First-principles data

formula & symmetry & system & expt. & functional & remark & result \\
\hline
cubic BAs & - & [001] axis strained uniaxially by +1% & unstrained BAs (zinc blende, F-43m): smallest direct gap = 4.12 eV (300 K, spectroscopic ellipsometry) & evGW0@r2SCAN & - & theoretical lowest direct bandgap 4.250 eV \\
AlN & F-43m & +2% biaxial strain in the (001) plane, other dimensions held & AlN (F-43m): smallest direct gap = 5.93 eV (film, spectroscopic ellipsometry) & hybrid DFT (HSE06) & - & theoretical lowest direct bandgap 5.128 eV \\
Na2LaScSeS3 & Pm & under biaxial strain of +2% in the (010) plane & - & hybrid DFT (HSE06) & - & theoretical lowest direct bandgap 2.837 eV; E(ε) − E(0) 5.241 meV atom⁻¹; average of the two in-plane principal stresses (tension taken as positive) 1.722 GPa \\
ZrSn2S4Se2 & P3m1 & ε = +3% along [11-20], all other strain components zero & - & HSE06+D3(BJ) & - & theoretical lowest direct bandgap 1.895 eV; E(ε) − E(0) 8.172 meV atom⁻¹; applied uniaxial stress (σ > 0 for tension) 3.727 GPa \\
In2GaTeSe2 & P3m1 & [11-20] axis strained uniaxially by +0.8% & - & HISS & - & theoretical lowest direct bandgap 1.004 eV \\
TiAuGa & F-43m & - & - & DD-PBE0 & - & theoretical lowest direct bandgap 1.085 eV \\
MgWO4 & P21/c & - & MgWO4 (P2/c): band gap = 4.95 eV (77 K, excitation threshold of thermally stimulated luminescence) & DFT (LDA) & - & theoretical lowest direct bandgap 5.080 eV \\
Ba2Zn2PSbF2 & P4mm & - & - & r2SCANh & - & theoretical lowest direct bandgap 0.641 eV \\
ordered Zn0.25Hg0.75Te & R3m & - & - & revM06 & - & theoretical lowest direct bandgap 1.636 eV \\
CaMgHgF6 & Imm2 & - & - & hybrid DFT (HSE06) & - & theoretical lowest direct bandgap 5.069 eV \\
CsTlHfF6 & P312 & - & - & rSCAN & - & theoretical lowest direct bandgap 5.617 eV \\
TiSi3O8 & P-4 & - & - & r2SCAN-L & - & theoretical lowest direct bandgap 4.593 eV \\
SnSi2 & I41/amd & -1.5% biaxial strain in the (001) plane & - & AM05 & doubtful: the gap is so narrow that the bands may be crossed or inverted & theoretical lowest direct bandgap 0.092 eV \\
Cs2K2Cd4AsP3 & Cm & - & - & DFT (PBEsol) & - & theoretical lowest direct bandgap 0.172 eV \\
Bi4SOSe2Cl4 & Cm & [001] axis strained uniaxially by +1.5% & - & r2SCAN+D3(BJ)+SOC & - & theoretical lowest direct bandgap 1.193 eV \\
ordered In0.4Al0.6As & I-4m2 & - & - & DD-PBE0+SOC & - & theoretical lowest direct bandgap 1.253 eV \\
LaOI & P4/nmm & - & optical gap = 4.82 eV (powder, diffuse reflectance edge) & rev-vdW-DF2 & - & theoretical lowest direct bandgap 3.212 eV \\
In3Al2P4Sb & Imm2 & on the lattice of In3Al2P4As & - & hybrid DFT (HSE06) & - & theoretical lowest direct bandgap 1.381 eV \\
HfSi & F-43m & - & - & hybrid DFT (HSE06) & - & theoretical lowest direct bandgap 0.525 eV \\
ZrSiC2 & P3m1 & - & - & GLLB-SC & - & theoretical lowest direct bandgap 1.840 eV \\
K2PbHfTe4 & P2/m & at 1.5 GPa & - & BLYP & - & theoretical lowest direct bandgap 0.545 eV \\
K2Li2PtO4 & C2/m & [001] axis strained uniaxially by -0.5% & - & DSH & - & theoretical lowest direct bandgap 5.013 eV \\
CsCdP & P63/mmc & - & - & hybrid DFT (HSE06) & - & theoretical lowest direct bandgap 0.894 eV \\
Ge3Si2C & I-4m2 & - & - & hybrid DFT (HSE06) & doubtful & theoretical lowest direct bandgap 0.207 eV \\